DFT results

Ba2Co3S5 (barium cobalt sulfide) (space group Cmmm, orthorhombic) by HSE06 (remark: not the ground state) -> N(E) within ~0.2 eV of EF 0.151 states/eV per atom, spin polarisation in the vicinity of the Fermi level -20.43 %, largest local magnetic moment (spin contribution) 2.492 μ_B
Hf-Pd compound HfPd (space group P4/nmm, tetragonal) by MS-B86bl -> cell volume per atom 18.0 Å3/atom
V-Ag-Au compound V10AgAu (space group C2/m, monoclinic) by r2SCAN -> bulk modulus K 191 GPa
Sc6SiGeC2 (space group Fm-3m, cubic), ε_biax = -0.8% in the (001) plane by WC -> N(E) within ~0.2 eV of EF 0.467 states/eV per atom
ordered Ge0.125Si0.875 (space group P3m1, trigonal) by PET-OMAD-S (machine-learned potential) -> cell volume per atom 20.3 Å3/atom
Sr-Mg-Au-Ga compound SrMgAu2Ga2 (space group P-3m1, trigonal) by r2SCAN -> ab-plane electron-phonon resistivity at 300 K 9.542 μΩ·cm, c-axis resistivity due to electron-phonon scattering at 300 K 108.3 μΩ·cm, λ 0.396, electron mean free path λ (300 K) 10.72 nm
Ni2Ge (space group P63/mmc), -1% biaxial strain in the (0001) plane by MS-PBEl -> N(E) within ~0.2 eV of EF 0.589 states/eV per atom, strain energy 3.226 meV/atom, average in-plane stress (tensile positive) -4.907 GPa
Sr2GeSiN4 (space group I-4) by optB88-vdW -> cell volume per atom 14.1 Å3/atom
Ca-Pd-Zn compound Ca2PdZn3 (space group R-3m, rhombohedral) by PBEsol -> ρ(300 K) 14.7 μΩ·cm
ScMnAsO (space group P4/nmm, tetragonal) by HSE06 -> cell volume per atom 16.2 Å3/atom
Ag2PbSnS2Se2 (space group C2, monoclinic) by DD-r²SCANH+SOC -> calculated energy gap 1.15 eV
PdAg5 (space group Cmmm) by PET-MAD-S 1.6 (machine-learned potential) -> cell volume per atom 17.0 Å3/atom
Ti2Al3 (space group C2/m) by MS-PBEl -> formation enthalpy -0.32 eV per atom
Sr2ZrTiO6 (strontium zirconium titanium oxide) (space group C2/m, monoclinic), ε_biax = +1.6% in the (001) plane by PBEsol -> cell volume per atom 13.0 Å3/atom
BeZn3S2Se2 (space group R3m, rhombohedral) by PBEsol -> cell volume per atom 19.4 Å3/atom
LiNbO3-type MgTiO3 (space group R3c) by MACE-MPA-0 (machine-learned potential) -> bulk modulus K 155 GPa [observed: MgTiO3 (R-3): bulk modulus 161 GPa (single crystal, high-pressure single-crystal X-ray diffraction)]